β-trilithium nitride by HSE06 → a-axis length 3.506 Å, cell parameter along the c axis 6.248 Å, crystallographic density Dx 1.739 g/cc, mean nearest-neighbour (NN) spacing 2.037 Å, smallest first-neighbour distance of nitrogen 2.024 Å, longest N–X distance (X = first-shell neighbor) 2.292 Å; vs lab value: a = 3.552, c = 6.311 Å (β); Li3N (P6/mmm): density = 1.3 g/cm³
Cs3NaTe4 in Immm, +0.8% uniaxial strain along [001] by HSE06 → a-axis length 5.847 Å, cell parameter along the b axis 6.584 Å, cell parameter along the c axis 20.76 Å, crystallographic density Dx 3.873 g/cc, mean nearest-neighbour (NN) spacing 3.261 Å, smallest first-neighbour distance of cesium 3.895 Å
iron(III) antimonate in I4_1md, no. 109, opposite spins on successive (001) layers by r2SCAN → a-axis length 6.544 Å, cell parameter along the c axis 6.179 Å, crystallographic density Dx 6.065 g/cc, mean nearest-neighbour (NN) spacing 1.979 Å; vs lab value: FeSbO4 (rutile, P42/mnm): density = 6 g/cm³ (powder)
MnFe3Te4 in P-42m, no. 111 by PBEsol → a-axis length 5.685 Å, cell parameter along the c axis 5.617 Å, crystallographic density Dx 6.704 g/cc, mean nearest-neighbour (NN) spacing 2.527 Å
Sc4Te3Se in Cmmm, no. 65 by r2SCAN → a-axis length 8.211 Å, cell parameter along the b axis 11.61 Å, cell parameter along the c axis 4.086 Å, crystallographic density Dx 5.471 g/cc, mean nearest-neighbour (NN) spacing 2.791 Å
CaZn2O3 in Immm, no. 71, at a pressure of 15 GPa by HSE06 → a-axis length 3.026 Å, cell parameter along the b axis 4.106 Å, cell parameter along the c axis 10.17 Å, crystallographic density Dx 5.751 g/cc, mean nearest-neighbour (NN) spacing 2.019 Å, smallest first-neighbour distance of oxygen 1.900 Å
C26H16S2 in P2_1/c, no. 14 by HSE06+D3 → a-axis length 6.808 Å, cell parameter along the b axis 10.60 Å, cell parameter along the c axis 12.80 Å, crystallographic density Dx 1.422 g/cc, mean nearest-neighbour (NN) spacing 1.183 Å, conventional unit cell angle β 96.91 °; vs lab value: a = 6.792, b = 10.677, c = 12.729 Å (single crystal, 173 K, single-crystal X-ray diffraction, on the paper's own axes)
TaV5Rh2 in P-4m2, no. 115 by r2SCAN → a-axis length 4.807 Å, cell parameter along the c axis 4.872 Å, crystallographic density Dx 9.461 g/cc, mean nearest-neighbour (NN) spacing 2.475 Å, smallest first-neighbour distance of rhodium 2.684 Å, longest Rh–X distance (X = first-shell neighbor) 2.755 Å
CdSnZn2Te4 in I-4, no. 82, (001) in-plane biaxial strain of +0.75% by HSE06 → a-axis length 6.629 Å, cell parameter along the c axis 12.56 Å, crystallographic density Dx 5.250 g/cc, mean nearest-neighbour (NN) spacing 2.750 Å, smallest first-neighbour distance of cadmium 2.877 Å, longest Cd–X distance (X = first-shell neighbor) 2.877 Å
Cd2Hg2S2SeTe in Amm2, no. 38 by r2SCAN → a-axis length 4.350 Å, cell parameter along the b axis 8.708 Å, cell parameter along the c axis 12.23 Å, crystallographic density Dx 6.431 g/cc, mean nearest-neighbour (NN) spacing 2.619 Å
Mg2Ga2S5 in P-3m1, -1% biaxial strain in the (0001) plane by HSE06+D3 → a-axis length 3.650 Å, cell parameter along the c axis 15.38 Å, crystallographic density Dx 3.261 g/cc, mean nearest-neighbour (NN) spacing 2.329 Å, smallest first-neighbour distance of magnesium 2.500 Å, longest Mg–X distance (X = first-shell neighbor) 2.591 Å
CsTiSe2 in C2/c, no. 15, (100) in-plane biaxial strain of -1% by HSE06 → a-axis length 7.994 Å, cell parameter along the b axis 12.90 Å, cell parameter along the c axis 6.025 Å, crystallographic density Dx 3.900 g/cc, mean nearest-neighbour (NN) spacing 2.788 Å, smallest first-neighbour distance of cesium 3.807 Å
TiNbMo5 in Fmm2, +0.5% uniaxial strain along [010] by r2SCAN → a-axis length 3.167 Å, cell parameter along the b axis 4.543 Å, cell parameter along the c axis 31.36 Å, crystallographic density Dx 9.133 g/cc, mean nearest-neighbour (NN) spacing 2.712 Å, smallest first-neighbour distance of titanium 2.722 Å
Y3Cu4Ge4 in Immm, no. 71, +3% axial strain in the [001] direction by r2SCAN → a-axis length 4.168 Å, cell parameter along the b axis 6.581 Å, cell parameter along the c axis 14.29 Å, crystallographic density Dx 6.874 g/cc, mean nearest-neighbour (NN) spacing 2.622 Å, smallest first-neighbour distance of copper 2.480 Å
C2Cl4N3P in Cmcm, no. 63, at a pressure of 6 GPa by r2SCAN+D3(BJ) → a-axis length 6.334 Å, cell parameter along the b axis 12.27 Å, cell parameter along the c axis 8.028 Å, crystallographic density Dx 2.543 g/cc, mean nearest-neighbour (NN) spacing 1.548 Å, smallest first-neighbour distance of chlorine 1.726 Å
HfZrGe2O8 in P-42m, no. 111 by r2SCAN → a-axis length 4.841 Å, cell parameter along the c axis 5.415 Å, crystallographic density Dx 7.106 g/cc, mean nearest-neighbour (NN) spacing 1.934 Å
ludlockite PbFe4As10O22, (001) in-plane biaxial strain of +0.5% by r2SCAN+rVV10 (remark: not the ground state) → a-axis length 9.851 Å, cell parameter along the b axis 10.40 Å, cell parameter along the c axis 11.84 Å, crystallographic density Dx 4.664 g/cc, mean nearest-neighbour (NN) spacing 1.819 Å, smallest first-neighbour distance of lead 2.519 Å; vs lab value: PbFe4As10O22 (P-1): a = 10.41, b = 11.95, c = 9.86 Å (X-ray diffraction, on the paper's own axes); unstrained PbFe4As10O22 (ludlockite, P-1): density = 4.4 g/cm³ (measured specific gravity)
La3TiAl2O9 in P-3m1, no. 164, (11-20) in-plane biaxial strain of +3% by r2SCAN → a-axis length 5.521 Å, cell parameter along the c axis 6.847 Å, crystallographic density Dx 6.258 g/cc, mean nearest-neighbour (NN) spacing 2.056 Å, smallest first-neighbour distance of aluminum 1.883 Å, longest Al–X distance (X = first-shell neighbor) 1.969 Å
RuNiCu in Imm2, no. 44, +0.8% axial strain in the [010] direction by r2SCAN → a-axis length 2.522 Å, cell parameter along the b axis 3.666 Å, cell parameter along the c axis 7.769 Å, crystallographic density Dx 10.32 g/cc, mean nearest-neighbour (NN) spacing 2.522 Å, smallest first-neighbour distance of copper 2.522 Å
Sc4FeAl3 in P4/mmm, no. 123 by r2SCAN → a-axis length 3.238 Å, cell parameter along the c axis 13.88 Å, crystallographic density Dx 3.613 g/cc, mean nearest-neighbour (NN) spacing 2.847 Å, smallest first-neighbour distance of aluminum 2.922 Å, longest Al–X distance (X = first-shell neighbor) 3.670 Å
Sb6TeSe3 in Pm, no. 6, (100) in-plane biaxial strain of +2.4% by r2SCAN → a-axis length 7.152 Å, cell parameter along the b axis 4.278 Å, cell parameter along the c axis 10.58 Å, crystallographic density Dx 5.942 g/cc, mean nearest-neighbour (NN) spacing 2.887 Å, smallest first-neighbour distance of selenium 2.792 Å
Sr2FeTaO6 in P4/mmm, no. 123 by r2SCAN → a-axis length 3.961 Å, cell parameter along the c axis 8.100 Å, crystallographic density Dx 6.637 g/cc, mean nearest-neighbour (NN) spacing 2.108 Å
C8H5NiS5 in P2_1, no. 4, at a pressure of 3 GPa by r2SCAN+D3(BJ) → a-axis length 5.530 Å, cell parameter along the b axis 7.387 Å, cell parameter along the c axis 11.19 Å, crystallographic density Dx 2.337 g/cc, mean nearest-neighbour (NN) spacing 1.354 Å, smallest first-neighbour distance of nickel 2.047 Å; vs lab value: C8H5NiS5 (P21): a = 5.918, b = 7.933, c = 11.732 Å (293 K, X-ray diffraction, on the paper's own axes)
Ta3ReS8 in P-6m2 by r2SCAN+D3(BJ) → a-axis length 3.305 Å, cell parameter along the c axis 24.22 Å, crystallographic density Dx 7.144 g/cc, mean nearest-neighbour (NN) spacing 2.444 Å, smallest first-neighbour distance of tantalum 2.456 Å, longest Ta–X distance (X = first-shell neighbor) 2.467 Å